tetragonal Na$_{4}$PdAuH$_{4}$ (P4/mmm), wavelength: 633, thickness: 10 by r2SCAN, for the best-conducting or the mean polarisation => energy of the lowest plasmon for the best-conducting or the mean polarisation 2.98 eV, photon energy at which transitions between bands give an ε2 of 1 for the best-conducting or the mean polarisation 0.59 eV
orthorhombic CsRbO (Pnma) by r2SCAN+rVV10 => strongest infrared line 211 cm⁻¹, strength of the strongest infrared line 448 km/mol per formula unit, strength per volume of all the infrared lines 12.56 km/mol per Å³, share of the strongest infrared line in the strength of all 39 %, highest vibration at Γ, without the longitudinal shift 296 cm⁻¹
Sc2(CN2)3 (C2/m) by r2SCAN+D4 => volume 13 Å³ per atom
RbNaCu2O4 (Pmmn) by HSE => calculated least direct gap 3.18 eV
orthorhombic chromium antimony triselenide (Pnma) by HSE => calculated band gap 1.3 eV [measured: band gap 0.7 eV (polycrystal, resistivity against temperature)]
tetragonal CmCuPO (P4/nmm) by r²SCAN => shear modulus 46.5 GPa, Young's modulus 120 GPa
tetragonal PbAu$_{2}$O$_{4}$ (I4$_{1}$/a) by HSE => calculated least direct gap 2.17 eV
B2 YIr (Pm-3m) by r²SCAN => net moment 0.0 μB per atom
hexagonal Y$_{3}$Mg$_{4}$Al$_{2}$ (P$\bar{6}$2m) by GGA-PBE => volume 25 Å³ per atom
ZnBe3ReN5 (Cc) by r2SCAN+rVV10 => density 6.14 g/cm³, energy above competing phases 58 meV/atom, cohesive energy 5.18 eV/atom
Na3As-type potassium arsenide by GGA-PBE => density 2.07 g/cm³, energy above competing phases -81 meV/atom, cohesive energy 1.73 eV/atom [measured: density 2.14 g/cm³]
Cs2NaMn3P3 (P4/nmm) by r2SCAN+rVV10 => largest atomic moment 3.82 μB, magnetisation 0.00 T, lead of parallel spins over the best other order -485 meV per magnetic atom
Tl2BeSe4 (I-42m) by HSE => calculated least direct gap 0.97 eV
BaCu2As2 (I4/mmm) by isotropic Eliashberg theory in r2SCAN => superconducting temperature by isotropic Eliashberg theory in r2SCAN 4.9 K
NpCoGe (Pnma) by r²SCAN => net moment 0.9 μB per atom
orthorhombic Cs$_{4}$MnS$_{4}$ (Immm) by r2SCAN+rVV10 => energy of formation -1.1 eV per atom
T′-lanthanum cuprate by r²SCAN (remark: the magnetic order is undecided) => largest atomic moment 0.08 μB, magnetisation 0.01 T, size of the spin polarisation at Fermi level 9 %, lead of parallel spins over the best other order 3 meV per magnetic atom [measured: La2CuO4 (Cmce): ordered moment 0.5 μB (for Cu, approximate value)]
B2 ScPt by r²SCAN => shear modulus 43 GPa, Young's modulus 118 GPa
tetragonal LaSnSe (P4/nmm) by r2SCAN+rVV10 => net moment 0.0 μB per atom
GeReO4 (P2/c) by r²SCAN => calculated least direct gap 1.14 eV
orthorhombic Ba$_{2}$CuPdO$_{4}$ (Pmmm) by r2SCAN linear response => Curie-Weiss temperature by linear response -197 K
tetragonal PtBi$_{4}$ (P4/nbm) by r2SCAN+rVV10 => density 12.25 g/cm³, energy above competing phases 90 meV/atom, cohesive energy 3.34 eV/atom, states at Fermi level 0.39 per eV per atom
monoclinic VReB$_{2}$ (P2$_{1}$/c) by GGA-PBE => net moment 0.0 μB per atom
CsRbTe2 (Pmc21) by DD-r2SCANH with spin-orbit coupling => calculated band gap 2.2 eV